Simulation summary

Compound & Space group & Case & Functional & Remark & Result & lab value \\
\hline
CdZn3S4 & P-43m & - & PBE+D3 & - & calculated widest gap near the Fermi level 1.694 eV; calculated gap between filled and empty levels 1.694 eV & Cd0.25Zn0.75S (alloy, P63mc): band gap = 3.2 eV (film, optical absorption) \\
tetragonal GeSi2N4 & #122 & - & PBEsol+D3(BJ) & - & calculated widest gap near the Fermi level 3.032 eV; calculated gap between filled and empty levels 3.032 eV & - \\
trigonal GeSi4C5 & #156 & point defect Sb_Ge, 1/4 substitution & GGA-PBE & - & calculated widest gap near the Fermi level 1.734 eV; calculated gap between filled and empty levels 0.000 eV & - \\
Ca2AsCl & P3m1 & neutral Cl vacancy, under +1.5% of biaxial strain in the (0001) plane (on the ordered crystal's own axes), 36-atom cell & HSEsol & doubtful & calculated widest gap near the Fermi level 0.877 eV; net spin moment of the cell 1 μB & - \\